Calculated properties

19H-SiC (P3m1), +1.5% uniaxial strain along [0001]; DFT (PBEsol); atomic volume: 10.5 Å³ per atom; vs expt.: unstrained SiC (P3m1): volume 10.34 Å³/atom (diffraction)
cubic Ni21B6Sn2 (Fm-3m, cubic); DFT (PBE); unit-cell edge length a: 10.57 Å; vs expt.: a = 10.59 Å (C6Cr23 type)
orthorhombic ordered Hf0.25Ti0.75Si (Pmmm, orthorhombic); DFT-LDA; DOS within ~0.2 eV of EF: 0.493 states/eV per atom
hexagonal cadmium sulfide (CdS) (P6_3mc, hexagonal); B3LYP; computed minimum direct band gap: 2.472 eV; vs expt.: CdS (sphalerite, F-43m): band gap 2.4 eV
cubic cesium silver molybdenum sulfide (CsAgMoS4) (F-43m, cubic); DFT (PBEsol); ΔEf: -0.47 eV atom⁻¹
zinc-blende GaN (F-43m, cubic); r2SCAN meta-GGA; bulk modulus K: 198 GPa; vs expt.: GaN (wurtzite, P63mc): bulk modulus 204 GPa
monoclinic ordered Hf0.5Zr0.5Cl4 (P2, monoclinic), sheared by +1.5% between the [100] and [010] axes; HSE06@PBE; computed minimum direct band gap: 5.233 eV
t-Te, +1.5% equibiaxial strain in (10-10); r2SCAN+rVV10 (remark: without LO-TO splitting); highest phonon wavenumber at q = 0 (without LO–TO splitting): 136 1/cm; vs expt.: unstrained Te (crystalline tellurium, P3121): highest zone-centre phonon 142 cm⁻¹ (Raman scattering)
Ag3VO4 (C2/c), -0.75% biaxial strain in the (001) plane; r2SCAN meta-GGA; unit-cell edge length a: 10.01 Å; lattice parameter b: 4.947 Å; length of lattice vector c: 10.28 Å; crystallographic density Dx: 6.343 g/cc; mean nearest-neighbour (NN) spacing: 1.910 Å; shortest Ag–neighbor distance in the first coordination shell: 2.159 Å; vs expt.: Ag3VO4 (C2/c): a = 10.176, b = 4.978, c = 10.214 Å (single crystal, 100 K, single-crystal X-ray diffraction, on the paper's own axes)
GaAlP2 (Pmc21), +1.12% shear strain between [010] and [001]; GLLB-SC; hole effective mass (harmonic mean over directions): 0.389 m0
Sc7AlN8 (C2/m); DFT (PBE) (remark: doubtful: it includes the strain energy of another functional's geometry); ΔEf: -1.86 eV atom⁻¹
monoclinic Ge4S2SeTe (Pm, monoclinic); rev-vdW-DF2; computed band-gap energy: 0.64 eV
cubic manganese indium nitride (Mn3InN) (Pm-3m, cubic); DFT (PBEsol); crystallographic density Dx: 8.743 g/cc; mean nearest-neighbour (NN) spacing: 2.069 Å; unit-cell edge length a: 3.821 Å; mean distance between the indium site and the 12 closest atoms: 2.702 Å; vs expt.: a = 4.021 Å (cubic, 298 K)
hexagonal ordered W0.5Mo0.5S2 (P-6m2, hexagonal); PBE+D3(BJ); effective mass of electrons: 0.55 m0
HfZr3V2N6 (P-3m1); MACE-MPA-0 (machine-learned potential); atomic volume: 11.3 Å³ per atom
tetragonal Ti4LaCa2LiO12 (I4/mmm, tetragonal); HSE06 hybrid DFT; computed minimum direct band gap: 3.454 eV
orthorhombic GaInNSb (Pmm2, orthorhombic); optB88-vdW; DOS within ~0.2 eV of EF: 0.280 states/eV per atom; average vF: 7.476 10⁵ m/s
antiperovskite La3InN (Pm-3m); DFT (PBE); ΔEf: -0.89 eV atom⁻¹
Cu3Au-type Pt3Ti, +2.4% equibiaxial strain in (001); MEAM (force field); strain energy: 12.70 meV per atom; avg. in-plane stress (+ = tension): 5.134 GPa
PbFCl-type ZrOS, -0.75% equibiaxial strain in (001); DFT-LDA; hole effective mass (harmonic mean over directions): 0.447 m0; strain energy: 1.744 meV per atom; avg. in-plane stress (+ = tension): -2.871 GPa
monoclinic niobium tin oxide (NbSnO4) (P2/c, monoclinic); DFT (PBEsol); crystallographic density Dx: 6.200 g/cc; mean nearest-neighbour (NN) spacing: 1.980 Å; unit-cell edge length a: 4.968 Å; lattice parameter b: 5.723 Å; length of lattice vector c: 5.196 Å; conventional unit-cell parameter β: 92.17 °
orthorhombic ordered AlP0.75As0.25 (Amm2, orthorhombic), uniaxial [010] strain of +2.4%; DFT (PBEsol); atomic volume: 21.3 Å³ per atom
tetragonal manganese chloride (MnCl2) (P4_2/nmc, tetragonal); DFT-LDA (remark: not the ground state); largest local magnetic moment (spin contribution): 4.373 Bohr magnetons
RbK5Cl6 (C2/m), +0.75% biaxial strain in the (100) plane; DFT (PBEsol); computed band-gap energy: 5.00 eV